Simulation summary

formula & space group & case & theory & remark & result & expt. \\
\hline
Sn$_2$SrAs$_2$ & R-3m & -1.6% biaxial strain in the (0001) plane & revPBE+D3(BJ) & without LO-TO splitting & top zone-centre optical mode 204 cm⁻¹ & - \\
NbZrHf$_2$O$_8$ & C222 & - & r2SCAN meta-GGA & - & atomic volume 13.8 Å³/atom & - \\
NiPtCoFe$_3$ & P3m1 & -2.25% biaxial strain in the (0001) plane, other dimensions held & DFT (PBEsol) & - & magnetization M 1.49 μB per atom & - \\
β-TaNO & P21/c & -1.2% uniaxial strain along [001] & DFT (PBE) & - & atomic volume 10.8 Å³/atom & unstrained TaNO (P21/c): volume 10.76 Å³/atom (diffraction) \\